Compound	Space group	Case	Method	Volume [Å³/atom]	observed
InGa3Al2N6	P3m1	-	GGA-PBE	12.1	-
TaCoCr	P3m1	-	MACE-MPA-0 (machine-learned potential)	13.6	-
gallium(III) antimonide	-	-	GGA-PBEsol	28.5	-
ordered Hf0.5Zr0.5O2	C2/m	-	MACE-MPA-0 (machine-learned potential)	11.2	-
Ag2PbGeSe4	I-4	uniaxial strain ε = +2% along [110]	GGA-PBE	29.8	-
zirconium silicon selenide	P4/nmm	-	GGA-PBE	18.9	volume 18.30 Å³/atom (diffraction)
In6Se7	P21/m	at 3 GPa	PET-MAD-S 1.6 (machine-learned potential)	24.6	In6Se7 (P21) at ambient pressure: volume 25.55 Å³/atom (diffraction)
SrPtAs	P63/mmc	uniaxial strain ε = -2.4% along [1-100]	GGA-PBE	24.1	-
HfTi2O6	C2	-	MACE-MPA-0 (machine-learned potential)	20.6	-
β-lutetium disilicate	-	-	r²SCAN	12.5	volume 12.51 Å³/atom (293 K, diffraction)
elemental selenium	Pm-3m	-	r2SCAN+D3(BJ)	21.9	Se (P21/c): volume 29.81 Å³/atom (299 K, diffraction)
BaCuSnO4	I4mm	at a pressure of 10 GPa	PET-OMAD-S (machine-learned potential)	12.6	-
ordered Cd0.8Hg0.2Te	Imm2	uniaxial strain ε = +0.5% along [100]	SevenNet-l3i5 (machine-learned potential)	36.6	-
ordered Cd0.5Hg0.5Se	P-4m2	-	PET-OMAD-S (machine-learned potential)	28.5	-
β-trilithium phosphate	Pmn21	-	PET-OMAD-S (machine-learned potential)	9.7	volume 9.72 Å³/atom (diffraction)
Cs4PbCl6	R-3c	(11-20) in-plane biaxial strain of -2.4%	GGA-PBE	39.0	-
In2BAs3	P3m1	-	MACE-MPA-0 (machine-learned potential)	24.5	-
ordered Sn2Ge0.5Si0.5O4	P3m1	-	GGA-PBEsol	16.0	-
ordered Hf0.25Zr0.75O2	P-4m2	(001) in-plane biaxial strain of +1.5%	GGA-PBEsol	11.3	-
Pb2ZrTiO6	Pmm2	-	GGA-PBE	14.3	-
MgLi2In	Fm-3m	-	GGA-PBEsol	18.2	-
SrCo2O3	Cmmm	spin-restricted	GGA-PBE	13.2	-
CoGe	Pnma	-	PET-OMat-S (machine-learned potential)	13.3	-
Ta2AlGe	Immm	-	PET-OMAD-S (machine-learned potential)	16.4	-